| Crystal | Symmetry | Case | Method | Volume [Å³ per atom] | measured |
|---|---|---|---|---|---|
| YOs2P2 | I4/mmm, No. 139 | - | PBEsol | 15.5 | - |
| GaAl3PAs3 | P3m1 | - | PBEsol | 22.2 | - |
| Cu | Fm-3m | +2% uniaxial strain along [110] | MS-PBEl | 11.5 | unstrained Cu (Fm-3m): volume = 11.83 Å³/atom (diffraction) |
| K2VMnF6 | Fm-3m | - | PBEsol | 14.2 | - |